Calculated properties

Formula; Symmetry; System; experiment; Method; Remark; Atomic volume [Å³ per atom]
GaSc₃N₄; P4/mmm; -; -; DFT-LDA; -; 10.5
Ga₂InPSb₂; Imm2; uniaxially strained by +1.6% along [100]; -; SevenNet-0 (machine-learned potential); -; 28.8
Co2CuAl2; I4/mmm; -; -; DFT (PBE); -; 12.3
rocksalt CrN; Fm-3m; -; volume = 8.92 Å³/atom (diffraction); PET-OMat-S (machine-learned potential); not the ground state; 8.8
TiSiO4; P2; at 5 GPa; -; MACE-MPA-0 (machine-learned potential); -; 14.5
Cd₂STe; R-3m; -; -; PET-OMat-S (machine-learned potential); -; 24.8
GaAlNP; Pmc21; -1.5% biaxial strain in the (001) plane; -; RPBE+D3; -; 15.2
LuAuGe; P63mc; +1% uniaxial strain along [0001]; unstrained LuAuGe (P63mc): volume = 19.68 Å³/atom (diffraction); MACE-MPA-0 (machine-learned potential); -; 20.3
CuNi₂; Fm-3m; at 20 gigapascals; -; PET-OMat-S (machine-learned potential); -; 11.8
WTaS₃Se; P3m1; -; -; PBE+D3(BJ); -; 18.7
Ti₅C₂N₃; R-3m; -; -; r2SCAN meta-GGA; -; 9.8
Au₂Pd₂Pt₃Ni; Fmm2; (010) plane strained biaxially by +0.75%; -; DFT (PBE); -; 15.8
La2O3; P6/mmm; -; La2O3 (Ia-3): volume = 18.62 Å³/atom (diffraction); DFT (PBE); -; 23.1
Ga₃InAs₃Sb; Cm; -; -; DFT-LDA; -; 25.2
TiZrBa₂O₆; P4/mmm; (110) plane strained biaxially by -0.8%; -; SevenNet-0+D3(BJ) (machine-learned potential); -; 13.9
Zn₂Pb₃S₃Se₂; Cm; -; -; DFT (PBE); -; 28.2
AlCuPt₂; P4/mmm; uniaxially strained by +3.6% along [001]; -; EAM (force field); doubtful: it relaxed to a cell whose proportions differ from the given one's by over 8%; 14.1
CdZn5S3Se3; Cm; +3% biaxial strain in the (100) plane; -; DFT-LDA; -; 21.8
Ga₃PAs₂; P6₃mc; -; -; DFT-LDA; -; 21.5
Ge₅Si₁₁; Pm; (001) plane strained biaxially by +0.5%; -; r2SCAN meta-GGA; -; 21.0
InAlSc₂N₄; Imma; -; -; DFT (PBE); -; 11.2
LiYS₂O₈; Amm2; at 15 gigapascals; -; PET-OMat-S+D3(BJ) (machine-learned potential); -; 10.2
AuCl; P42/ncm; -; -; PBE+D3(BJ); -; 24.6
NbTaP₂; Imm2; ordered Imm2 structure with 17% unlike-atom pairs; -; PET-OMAD-S (machine-learned potential); -; 15.5